* Sr2IrGa3 in P-6m2: r2SCAN crystal density 6.46 g/cm³, formation energy ΔE_cp relative to the most competing phases 31 meV atom⁻¹, cohesive energy per atom 3.77 eV per atom, density of states at the Fermi energy 0.41 per eV per atom
* Sc3Hf3Ru8Bi2 in Pm-3m, no. 221, (210) surface plane: PBEsol surface energy σ 2.29 J/m2
* MgOsB2 in Pnma, no. 62, (012) surface plane: r2SCAN work function 3.93 eV
* LuFeCo in Imma, no. 74: r2SCAN compression modulus 120 GPa
* CuSi2N3 in Cmc21: r²SCAN+rVV10 calculated lowest direct bandgap 2.32 eV
* HfSnO3 in R-3, no. 148, substitutional N impurity at the O site: the study of a defect (r²SCAN+rVV10, against HSE06's band edges, with one trapped carrier's self-interaction removed) defect formation energy for a midgap Fermi level, minimized over the allowed atomic chemical potentials 1.44 eV
* KCoP2O7 in P21/c, no. 14, (100) surface plane, on: anion: r²SCAN+U E_ads(H) on an anion -1.81 eV
* orthorhombic CaZrO3, neutral O vacancy: r2SCAN change in net magnetic moment per vacancy 0.00 μB
* LuYAl2O6 in Pmc21, no. 26: r2SCAN enthalpy of formation -3.63 eV per atom
* MgBe2SeS2 in Imm2, no. 44: r²SCAN+rVV10 crystal density 2.91 g/cm³, formation energy ΔE_cp relative to the most competing phases 100 meV atom⁻¹, cohesive energy per atom 4.29 eV per atom
* LiPtSc6I12 in R-3, no. 148, (10-11) surface plane: r²SCAN+rVV10 surface energy σ 0.24 J/m2
* Zr3V2Si3C in P63/mcm, no. 193: r2SCAN volume per atom 15.0 Å³/atom
* CdBeSe2 in Pna21, no. 33: HSE06 calculated lowest direct bandgap 2.86 eV
* Sr3Cd3Si4O14 in P1, no. 1: HSE06 calculated lowest direct bandgap 4.77 eV
* OsPt2Sb2As2Te2 in Pca21, neutral Sb vacancy, Sb-rich: r²SCAN+rVV10 formation energy 3.55 eV
* FeCo4Al in C2/m, no. 12: r2SCAN enthalpy of formation -0.21 eV per atom
* Co3GeSi2 in P6/mmm, no. 191, interstitial H atom: r2SCAN change in the cell's net magnetic moment due to a single hydrogen interstitial 0.00 μB
* Ag2BeSiTe4 in I-4: r2SCAN crystal density 5.64 g/cm³, formation energy ΔE_cp relative to the most competing phases -1 meV atom⁻¹, cohesive energy per atom 3.11 eV per atom
* SiB4CP4 in Cm, no. 8, (20-1) surface plane: r²SCAN+rVV10 (remark: may be polar) surface energy σ 2.65 J/m2
* K2MgNiSi2O7 in P312, no. 149: r²SCAN+U enthalpy of formation -2.60 eV per atom
* CdAlSbTe in R3m, (11-20) surface: r²SCAN+rVV10 VBM depth below vacuum 5.31 eV
* LiAlSiTeSe3 in P1: the study of doping limits (r²SCAN+rVV10, against HSE06's band edges) Fermi-level limit for hole doping, measured upward from the top of the valence band 0.85 eV, n-type doping limit below the CBM 1.14 eV, min(n-type doping limit below CBM, p-type doping limit above VBM) 0.85 eV
* TlLuO2 in R-3m, no. 166, (10-17) surface plane: r2SCAN (remark: may be polar) surface energy σ 0.70 J/m2
* TlZr4Te5 in P63/mmc: r²SCAN+rVV10 volume per atom 26.1 Å³/atom
* K2ScSb3Se4 in R-3m, no. 166: r²SCAN+rVV10 net spin moment 0.00 μ_B/atom
* Cs2SrCaI6 in P21/c, (110) surface: r2SCAN surface energy σ 0.17 J/m2
* RbSr2IO6 in R-3, no. 148: HSE06 calculated lowest direct bandgap 4.92 eV, calculated E_gap with SO coupling 4.56 eV
* V7Te in F4132, no. 210: r2SCAN crystal density 7.13 g/cm³, formation energy ΔE_cp relative to the most competing phases 32 meV atom⁻¹, cohesive energy per atom 4.50 eV per atom, density of states at the Fermi energy 0.76 per eV per atom
* LiCa2IBr2ClF in P-1, no. 2: r²SCAN+rVV10 crystal density 2.94 g/cm³, formation energy ΔE_cp relative to the most competing phases 92 meV atom⁻¹, cohesive energy per atom 4.05 eV per atom
* Fe3Ni5Si in P4/mmm, no. 123: r2SCAN enthalpy of formation -0.16 eV per atom
* Sc4Zr3Ta4C8 in C2/m, no. 12: r2SCAN volume per atom 15.1 Å³/atom
* TiS2 in P63/mmc, no. 194: optB86b-vdW enthalpy of formation -1.25 eV per atom [experiment: TiS2 (P-3m1): formation enthalpy = -407 kJ/mol (powder, thermochemical tables of Kubaschewski et al.)]